## TaWGeSi3 (0 1 0) (Amm2), film thickness 9.2 Å
SevenNet-l3i5 (machine-learned potential) results
surface formation energy: 1.34 J m-2

## β-Ti3Au, Hf on the Ti site, dopant: Hf, 8.33%
DFT (PBEsol) results
electronic DOS in a window of about ±0.4 eV centered on the Fermi energy: 1.066 states/eV per atom

## HfNBr (Pmmn), sheet, 2 layers
optB88-vdW results
EA: 4.10 eV

## CsNaAu2 (1 1 0) (P4/mmm), film thickness 11.1 Å
revPBE results
calculated bandgap energy: 0.00 eV

## β-Hg (1 0 1), film thickness 12.5 Å
DFT (PBE) results
remark: doubtful: it includes the strain energy of another functional's geometry
surface formation energy: 0.02 J m-2

## SnSiC2 (P-4m2)
B3LYP results
calculated bandgap energy: 2.59 eV

## CdZnS2 (11-20) (P3m1), film thickness 3.9 Å
HSE06@PBE results
calculated lowest direct bandgap: 3.735 eV

## LaOH (P4/nmm), Cl on the O site, 1-in-8 replacement
r2SCAN meta-GGA results
calculated energy gap between occupied and unoccupied states: 0.000 eV

## rutile VO2 (P42/mnm), (001) surface, 5.6 Å film
r2SCAN meta-GGA results
electronic DOS in a window of about ±0.2 eV centered on the Fermi energy: 0.384 states/eV per atom
spin polarization P close to the Fermi level: 100 %
largest on-site spin moment: 1.144 μB

## MgSiTe3 (R3m), Bi on the Si site, 1-in-7 replacement
PET-OMat-S (machine-learned potential) results
remark: doubtful: it includes the strain energy of another functional's geometry
substitution energy: -0.15 eV

## BaMnO3 (Pm-3m), neutral O interstitial, 40-atom cell, from the pure elements
r2SCAN meta-GGA results
remark: doubtful: it includes the strain energy of another functional's geometry
defect formation enthalpy ΔHf: 2.75 eV

## NaLiGa8 (0 1 0) (C2/m), film thickness 6.3 Å
DFT (PBEsol) results
surface formation energy: 0.72 J m-2

## Au3NbSe3S (R3m), Mo on the Nb site, 1-in-4 replacement
RPBE results
total spin magnetic moment of the cell: 0.926 μB
largest on-site spin moment: 0.687 μB

## RuCoGeSi, film, in (100) orientation,, thickness: approx. 14 Å, indexing: ordered cell, substitution: Pb for outermost Ge
DFT (PBEsol) results
electronic DOS in a window of about ±0.2 eV centered on the Fermi energy: 0.596 states/eV per atom
spin polarization P close to the Fermi level: -6.89 %
largest on-site spin moment: 0.597 μB

## IrPtGeSi (Pmn2_1)
r2SCAN meta-GGA results
electronic DOS in a window of about ±0.2 eV centered on the Fermi energy: 0.131 states/eV per atom

## Sc3Al2N5 (R-3m), Zn substituting for Al, 25% Zn
DFT (PBEsol) results
a-axis length: 3.082 angstrom
unit cell dimension c: 37.27 angstrom
doped-site bond distance d_avg, averaged over the 6 nearest neighbours: 2.197 angstrom
volume change per atom: 1.743 %

## Hf3Si3N8 (R3), neutral Si vacancy, 28-atom cell, from the pure elements
DFT (PBE) results
defect formation enthalpy ΔHf: 7.22 eV

## MnZn3 (P4/mmm), neutral Mn vacancy, 32-atom cell, Zn-rich
PET-OMat-S (machine-learned potential) results
remark: doubtful
defect formation enthalpy ΔHf: 0.49 eV

## SnSi2 (0 1 0) (Imm2), slab thickness 6.1 Å, H-passivated
DFT (PBEsol) results
calculated lowest direct bandgap: 1.016 eV

## InAlN2 (P3m1), neutral vacancy on the In sublattice, calculated in a cell of 36 atoms
WC results
total spin magnetic moment of the cell: 3 μB
largest on-site spin moment: 0.590 μB

## NiSi2 (Fm-3m), neutral vacancy on the Si sublattice, 24-atom supercell, Si-rich conditions
DFT (PBE) results
defect formation enthalpy ΔHf: 0.79 eV

## In2GaAs3 (P3m1), Te on the As site (site 3 of 6), dopant: Te, 5.56%
DFT (PBE) results
a-axis length: 4.319 angstrom
unit cell dimension c: 20.95 angstrom
doped-site bond distance d_avg, averaged over the 4 nearest neighbours: 2.906 angstrom
volume change per atom: 2.172 %

## CdZnO2 (P3m1)
DFT (PBE) results
remark: doubtful: so small a gap may close between the k-points
calculated bandgap energy: 0.04 eV

## HfSnO4 (0 1 0) (P2_1/c), film thickness 7.2 Å
DFT (PBE) results
EA: 5.20 eV

## bcc Mo (1 1 1), film thickness 7.3 Å
DFT-LDA results
remark: doubtful: the pseudopotential, basis or grid may have caused an error
WF: 3.74 eV
measured: work function = 4.15 eV (single crystal, (111) face, field emission Fowler-Nordheim slope)

## Rb2ClI (P4/mmm)
r2SCAN meta-GGA results
remark: doubtful
directionally averaged hole effective mass (harmonic mean): 0.975 m0

## Y2C electride (11-20), film thickness 7.2 Å
DFT (PBE) results
nearest-neighbor distance averaged over all atoms: 2.291 angstrom
geometric slab thickness excluding atomic radii: 5.374 angstrom
minimum interatomic distance: 2.285 angstrom

## CuAu-type NiPt
DFT (PBEsol) results
net spin moment: 0.52 Bohr magnetons per atom
measured: Ni0.5Pt0.5 (alloy, Fm-3m): saturation moment per atom = 0.22 μB (average moment per atom)

## VWN2 (1 0 0) (Imm2), film thickness 4.2 Å
r2SCAN meta-GGA results
electronic DOS in a window of about ±0.2 eV centered on the Fermi energy: 0.854 states/eV per atom

## NaAlGe (1 0 0) (P4/nmm), film thickness 6.2 Å
DFT (PBEsol) results
WF: 3.72 eV

## Ga4Al2PN5 (C2)
r2SCAN meta-GGA results
mean separation ⟨d⟩ between nitrogen and its 4 closest neighbors: 1.967 angstrom
mean separation ⟨d⟩ between phosphorus and its 4 closest neighbors: 2.217 angstrom

## Ni4BiAs3P4 (P1)
PET-OMat-S (machine-learned potential) results
formation energy from the elements: -0.22 eV per atom